| Crystal | Symmetry | System | Method | Remark | Result | measured |
|---|---|---|---|---|---|---|
| zircon-type ZrSiO4 | - | - | SevenNet-l3i5 (machine-learned potential) | - | average volume per atom 11.3 Å^3/atom | volume 10.88 Å³/atom (diffraction) |
| orthorhombic MgSn3O4 | No. 38 | - | PBEsol+D3 | - | CBM effective mass 0.29 m_0 | - |
| tetragonal CsNaPdI2Br4 | No. 119 | - | HSE06+D3(BJ) | doubtful: it includes the strain energy of another functional's geometry | mixing energy relative to Cs2PdI2Br4 and Na2PdI2Br4 in the I4/mmm structure 7.131 meV per atom | - |
| monoclinic ZrSnSe4 | No. 10 | sheet, 2-layer slab | optB88-vdW | - | energy of cleavage 0.37 J/m2 | - |